Computed values

| compound | symmetry | case | functional | remark | ω_max(Γ) [cm⁻¹] | lab value |
|---|---|---|---|---|---|---|
| hafnium zirconium titanium nitride (Hf2ZrTiN2) | Amm2 | - | PET-MAD-S 1.6 (machine-learned potential) | without LO-TO splitting | 579 | - |
| lead tin bromide (Pb2SnBr6) | R-3m | external pressure of 3 GPa | r2SCAN+rVV10 | without LO-TO splitting | 179 | - |
| Zn5SSe4 | R3m | - | r2SCAN | without LO-TO splitting | 317 | - |
| RuRh2Zn | I-4m2 | - | PBEsol | without LO-TO splitting | 257 | - |
| BeMg3TeS3 | R3m | - | PBEsol | without LO-TO splitting | 477 | - |
| BiSeO | I4/mmm | external pressure of 4 GPa | r2SCAN | without LO-TO splitting | 416 | - |
| Ga3AlP2Sb2 | Cmm2 | +1.5% uniaxial strain along [001] | SevenNet-0 (machine-learned potential) | without LO-TO splitting | 366 | - |
| Li3TaSe2Te2 | Cmm2 | - | r2SCAN | without LO-TO splitting | 381 | - |
| calcium sulfide (CaS2) | I4/mcm | - | PET-OMat-S (machine-learned potential) | without LO-TO splitting | 472 | - |
| huanzalaite (MgWO4) | - | +1% (001) biaxial strain | PBEsol | without LO-TO splitting | 893 | unstrained MgWO4 (P2/c): highest zone-centre phonon 917 cm⁻¹ (Raman spectroscopy) |
| nickel oxide (NiO2) | P63mc | -1.5% (0001) biaxial strain | rVV10 | doubtful: it relaxed to a cell whose proportions differ from the given one's by over 8%; without LO-TO splitting | 644 | - |
| CsCl-type CoSi | - | +0.5% [001] uniaxial strain | PET-OMat-S (machine-learned potential) | without LO-TO splitting | 266 | unstrained CoSi (B20 cubic, P213): highest zone-centre phonon 423.4 cm⁻¹ (single crystal, 40 K, inelastic neutron scattering) |
| Al4N3P | Pm | +3% biaxial strain in the (001) plane | HISS | without LO-TO splitting | 725 | - |
| intermetallic CaLa2Ir | R3m | external pressure of 4 GPa | PET-OMat-S (machine-learned potential) | without LO-TO splitting | 153 | - |
| MgLa2ZrO6 | R-3 | - | HSE06 | without LO-TO splitting | 712 | - |
| Hg3SSe2 | P3m1 | -1.6% [11-20] uniaxial strain | PBEsol | without LO-TO splitting | 267 | - |
| scandium indium aluminum nitride (ScInAl2N4) | P-4m2 | - | PET-OMat-S+D3(BJ) (machine-learned potential) | without LO-TO splitting | 730 | - |
| In5P3Sb2 | I-4m2 | - | PBEsol | without LO-TO splitting | 299 | - |
| intermetallic V2WMo2 | R-3m | - | SevenNet-l3i5 (machine-learned potential) | without LO-TO splitting | 223 | - |
| MgGeO3 ilmenite | - | -1.5% (10-10) biaxial strain | r2SCAN | without LO-TO splitting | 737 | unstrained MgGeO3 (R-3): highest zone-centre phonon 719 cm⁻¹ (powder, 293 K, Raman spectroscopy) |
| iron niobium oxide (FeNbO4) | Cmmm | - | HSE06 | not the ground state; without LO-TO splitting | 815 | FeNbO4 (monoclinic, P2/c): highest zone-centre phonon 818 cm⁻¹ (Ag, highest Raman-active mode, Raman spectroscopy) |
| PtSi2 | Pnnm | - | r2SCAN | without LO-TO splitting | 458 | - |
| LaY3Sb2Se2 | Pm | -0.5% biaxial strain in the (100) plane | PBEsol | without LO-TO splitting | 194 | - |
| Ag4OSe | P4mm | - | PBEsol | without LO-TO splitting | 401 | - |
| L12 ZrPt3 | - | -0.75% (001) biaxial strain | HSE06 | without LO-TO splitting | 177 | - |
| RbNaZn2As2 | P-3m1 | - | GAM | without LO-TO splitting | 213 | - |
| lanthanum silver oxide (La2Ag2O5) | C2/m | external pressure of 2 GPa | PET-OMAD-S (machine-learned potential) | without LO-TO splitting | 528 | - |
| mercury phosphide (HgP2) | I4122 | - | PBEsol | without LO-TO splitting | 450 | - |
| intermetallic Ni2RhAl | P4/mmm | - | PET-OMat-S (machine-learned potential) | without LO-TO splitting | 327 | - |
| ottemannite (Sn2S3) | Pnma | +0.5% uniaxial strain along [010] | PET-MAD-S 1.6 (machine-learned potential) | without LO-TO splitting | 322 | - |
| intermetallic Ni2AuIn3 | Cmmm | - | MACE-MPA-0 (machine-learned potential) | without LO-TO splitting | 197 | - |
| zinc-blende HgTe | - | -1% [111] uniaxial strain | Stillinger-Weber (force field) | without LO-TO splitting | 172 | HgTe (zinc blende, F-43m): highest zone-centre phonon 116 cm⁻¹ (film, 1.5 K, resonant Raman scattering) |